Q: What does DFT (PBEsol) give for Hf4TeS [Amm2]?
A: The E_form is -0.73 eV per atom.

Task: estimate the MACE-MPA-0 (machine-learned potential) result for BaAg2SnSe4 [P2].
Answer: E_form -0.66 eV per atom

Task: estimate the DFT-LDA result for BaZrIrAl [F-43m].
Answer: E_form -0.05 eV per atom

Q: What does r2SCAN+D3(BJ) give for C26H20N2O4Se4 [C2/c]?
A: The E_form is -0.12 eV per atom.

Q: What does DFT (PBEsol) give for MgMoF6 [P63/mmc]?
A: The E_form is -2.26 eV per atom.

Q: What does SOGGA give for Au2Cu3 [Fdd2]?
A: The E_form is -0.01 eV per atom.

Task: estimate the SevenNet-0 (machine-learned potential) result for HfNi2Sb [Fm-3m].
Answer: E_form -0.40 eV per atom

Task: estimate the optB88-vdW result for Zn2GaAl [Pmma] (remark: doubtful: it includes the strain energy of another functional's geometry).
Answer: E_form 0.07 eV per atom

Q: What does PET-OMat-S (machine-learned potential) give for IrCo2Ni [I4/mmm]?
A: The E_form is 0.03 eV per atom.

Q: What does r2SCAN meta-GGA give for MnCu2NiTe4 [P-42m]?
A: The E_form is -0.21 eV per atom.

Q: What does optB88-vdW give for molybdenum ditelluride [P-6m2] (remark: doubtful: it includes the strain energy of another functional's geometry)?
A: The E_form is -0.20 eV per atom.
Experiment gives MoTe2 (P21/m) a formation enthalpy of -84 kJ/mol (powder, 298.15 K, quoted from O'Hare and Hope).

Q: What does rSCAN give for YPdAu4 [F-43m] (remark: doubtful: it includes the strain energy of another functional's geometry)?
A: The E_form is -0.48 eV per atom.

Task: estimate the mBEEF result for PbCrF6 [R-3m].
Answer: E_form -2.60 eV per atom

Q: What does r2SCAN meta-GGA give for LaAgPb [P63mc]?
A: The E_form is -0.63 eV per atom.

Task: estimate the HSE06 hybrid DFT result for RuNi2Pt2Pd [P4/mmm] (remark: doubtful: it includes the strain energy of another functional's geometry).
Answer: E_form -0.13 eV per atom

Q: What does HSE06 hybrid DFT give for CoIn2 [Fm-3m] (remark: doubtful: a missing or small moment may come from starting with too little spin, or none)?
A: The E_form is 0.31 eV per atom.

Q: What does DFT (PBEsol) give for LaPt2Al2 [P4/nmm]?
A: The E_form is -1.08 eV per atom.

Task: estimate the HSE06 hybrid DFT result for NbCo4Al3 [P4/mmm].
Answer: E_form -0.30 eV per atom

Task: estimate the DFT (PBEsol) result for V2CrCo9 [P4/mmm].
Answer: E_form -0.15 eV per atom

Q: What does PET-OMat-S (machine-learned potential) give for RuPd2Au6 [Immm]?
A: The E_form is 0.10 eV per atom.

Q: What does HSE06 hybrid DFT give for Ca2RhO4 [I4/mmm] (remark: doubtful: it includes the strain energy of another functional's geometry)?
A: The E_form is -2.03 eV per atom.

Q: What does MACE-MPA-0 (machine-learned potential) give for CaIn3 [Pm-3m]?
A: The E_form is -0.34 eV per atom.

Q: What does RPA@r2SCAN give for V3CrC4 [P4/mmm]?
A: The E_form is -0.33 eV per atom.

Q: What does MACE-MPA-0 (machine-learned potential) give for CaIrCoSi2 [F222] (atomic ordering with F222 symmetry)?
A: The E_form is -0.78 eV per atom.

Q: What does HSE06 hybrid DFT give for VGaF3 [Pm-3m]?
A: The E_form is -2.52 eV per atom.

Task: estimate the r2SCAN meta-GGA result for ZrCrGaC [P3m1].
Answer: E_form -0.43 eV per atom

Q: What does r2SCAN-L give for Cu2Zn2SSe3 [Cmmm] (remark: doubtful: it includes the strain energy of another functional's geometry)?
A: The E_form is -0.30 eV per atom.

Q: What does LAK give for In2GaAlSb4 [R3m] (remark: doubtful: it includes the strain energy of another functional's geometry)?
A: The E_form is -0.26 eV per atom.

Task: estimate the PET-OMAD-S (machine-learned potential) result for V2B [I4/mcm].
Answer: E_form -0.58 eV per atom

Q: What does r2SCAN+rVV10 give for IrPd2AgO6 [R3]?
A: The E_form is -0.49 eV per atom.

Task: estimate the DFT (PBEsol) result for Hf2Pt6B [Fm-3m].
Answer: E_form -0.77 eV per atom

Q: What does rev-vdW-DF2 give for Pb2SeTe [Cm]?
A: The E_form is -0.42 eV per atom.